Formula; Symmetry; Functional; Bulk modulus by the RPA [GPa]; observed
ordered Mg0.5Zn2.5Ir; I4mm, tetragonal; the RPA on the bulk modulus (on r2SCAN's orbitals); 148; -
ordered Sr0.5Ca0.5HfO3; Pmc2_1, orthorhombic; the RPA on the bulk modulus (on r2SCAN's orbitals); 171; -
alpha-PbO2-type GeO2; Pbcn; the RPA on the bulk modulus (on r2SCAN's orbitals); 275; bulk modulus 256 GPa (powder, diamond-anvil X-ray diffraction)
MgCu3ZnSi; R3m; the RPA on the bulk modulus (on r2SCAN's orbitals); 111; -
WRe4OsC3; P-6m2, hexagonal; the RPA on the bulk modulus (on r2SCAN's orbitals); 404; -
Ti2CN; R-3m, rhombohedral; the RPA on the bulk modulus (on r2SCAN's orbitals); 275; -
CaLaScHfO6; P2_1, monoclinic; the RPA on the bulk modulus (on r2SCAN's orbitals); 169; -
LiBaB8; P4mm; the RPA on the bulk modulus (on r2SCAN's orbitals); 146; -
Ti5MoC2N4; P-3m1; the RPA on the bulk modulus (on r2SCAN's orbitals); 291; -
NaCl-type ThGe; -; the RPA on the bulk modulus (on r2SCAN's orbitals); 97; -
ordered Ta0.5Nb0.5Os4; P4/m, tetragonal; the RPA on the bulk modulus (on r2SCAN's orbitals); 360; -
Ti4ON4; Cmcm, orthorhombic; the RPA on the bulk modulus (on r2SCAN's orbitals); 259; -
WOs7; P-6m2; the RPA on the bulk modulus (on r2SCAN's orbitals); 395; -
ScTi4Al15; I4/m; the RPA on the bulk modulus (on r2SCAN's orbitals); 97; -